monoclinic lanthanum tantalum niobium nitride LaTa2NbN6 in C2/m | r2SCAN meta-GGA | volume 13.2 Å³/atom
rhombohedral KBa3Ir2NbO12 in R3m, (11-20) surface | r2SCAN meta-GGA | surface energy 1.02 J/m2
GeTcO4 in P2/c | r2SCAN meta-GGA | energy of formation -1.70 eV/atom
MgCu2Ag in P3 | r2SCAN meta-GGA | volume 14.9 Å³/atom
rhombohedral lutetium oxide (Lu2O3) in R-3c, without spin polarization | r2SCAN+U | density 9.72 g/cm³; vs observed: Lu2O3 (phase not stated): density = 9.42 g/cm³ (cubic)
hexagonal cadmium polonide (CdPo) in P6_3mc, (10-12) surface | r2SCAN meta-GGA | surface energy 0.29 J/m2
orthorhombic barium zinc arsenide Ba2ZnAs2 in Ibam, (110) surface | r2SCAN meta-GGA | surface energy 0.50 J/m2
Ruddlesden-Popper strontium orthotitanate | r2SCAN meta-GGA | shear modulus 82 GPa | Young's modulus 207 GPa
Mn5Ga2O8 in I-42m | r2SCAN+U | shear modulus 25 GPa | Young's modulus 69 GPa
alpha-beryllium nitride | r2SCAN meta-GGA | calculated least direct gap 3.99 eV; vs observed: Be3N2 (Ia-3): band gap = 3.8 eV (film, ellipsometry)
Cu5Cr2TiO8 in C2/m | r2SCAN+U (remark: the magnetic order is undecided) | net moment 0.31 μB/atom
rhombohedral niobium copper boride Nb2Cu2B in R-3m | r2SCAN meta-GGA | energy of formation -0.04 eV/atom